Computed values

HSE06 gives YGaF6 [Fm-3m] a lattice parameter along the a axis of 8.121 Å, a density of 3.381 g/cm^3 and an average distance from each atom to its closest neighbor of 1.926 Å. rVV10 predicts that H2AsPZrO6 [P3m1] has a formation enthalpy of -1.90 eV atom⁻¹. rVV10 predicts that VS2IBr [P-1] (remark: doubtful) has a mh* (harmonic average over directions) of 2.538 m₀. LDA gives the cobalt ruthenium tungsten silicide Co4RuWSi4 [Cmmm] (remark: doubtful: the cell and its end members may not have kept one structure) a mixing energy relative to Co2WSi2 and Co2RuSi2 in the I4/mmm structure of 15.88 meV per atom. SevenNet-0 (machine-learned potential) gives KLi2PS4 [I-42m] (remark: without LO-TO splitting) a top zone-centre optical mode of 443 1/cm. PBEsol gives NaAsS2 [C2/c] (remark: doubtful) an εs of 34.3. HSE06 predicts that intermetallic TaMn2 [I4/mmm] has a mean density of states in a window of roughly ±0.2 eV centred on EF of 0.620 states/eV per atom and a mean carrier speed at the Fermi energy of 3.918 10⁵ m/s. r2SCAN+D3(BJ) gives GeSnS3Te [P3m1] (-0.5% biaxial strain in the (0001) plane) a calculated band gap of 0.00 eV. HISS gives keutschite (AgCu2AsS4) an atomic volume of 19.6 Å3/atom. PBEsol gives Au2Al2SeS3 [C2] an electron effective mass of 0.27 m₀. PET-OMat-S (machine-learned potential) predicts that FeCu3 [P4/mmm] (remark: doubtful) has a formation enthalpy of 0.20 eV atom⁻¹. PBEsol predicts that B1 VC has an atomic volume of 8.7 Å3/atom. In experiments on it, the volume is 9.14 Å³/atom (diffraction). LAK predicts that the hafnium palladium silver silicide HfPdAgSi2 [I-4m2] (cell parameters taken from HfPdCuSi2) has a mean density of states in a window of roughly ±0.2 eV centred on EF of 0.265 states/eV per atom. r2SCAN gives MgPbF6 [R-3] an atomic volume of 13.7 Å3/atom. When it is measured, the volume is 13.88 Å³/atom (diffraction). LDA gives Co2AlSi [Fm-3m] a mean density of states in a window of roughly ±0.2 eV centred on EF of 0.593 states/eV per atom, a mean carrier speed at the Fermi energy of 3.454 10⁵ m/s, a DOS spin polarization near EF of 2.01 %, a G_Hill of 102.6 GPa, a VRH-averaged elastic modulus E of 268.6 GPa and a single-crystal elastic constant C11 of 320.0 GPa. HSE06 gives V4AuC2S [P-6m2] a mean density of states in a window of roughly ±0.2 eV centred on EF of 0.494 states/eV per atom. rVV10 gives Pt2ZrS4Te2 [P3m1] a calculated band gap of 0.00 eV. r2SCAN+D4 gives the cesium calcium phosphide CsCaP [P4/nmm] (ε_biax = +1% in the (001) plane) (remark: without LO-TO splitting) a top zone-centre optical mode of 242 1/cm. r2SCAN gives intermetallic Mo2W7 [P-3m1] a mean density of states in a window of roughly ±0.2 eV centred on EF of 0.438 states/eV per atom. LDA predicts that IrRh4Al5 [P4/m] (remark: doubtful: it includes the strain energy of another functional's geometry) has a formation enthalpy of -1.05 eV atom⁻¹. LDA (VWN) gives AuSn [I4/mmm] a mean density of states in a window of roughly ±0.4 eV centred on EF of 0.468 states/eV per atom. LDA gives B11 TiAu [P4/nmm] (remark: without LO-TO splitting) a top zone-centre optical mode of 294 1/cm. PBEsol gives LaAgCdSb2 [P3m1] (+1.5% shear strain between [11-20] and [1-100]) a strain energy per atom of 0.595 meV per atom and a shear stress of 0.462 GPa. r2SCAN+D3(BJ) gives BeAgVO4 [I-4] an electron effective mass of 1.96 m₀.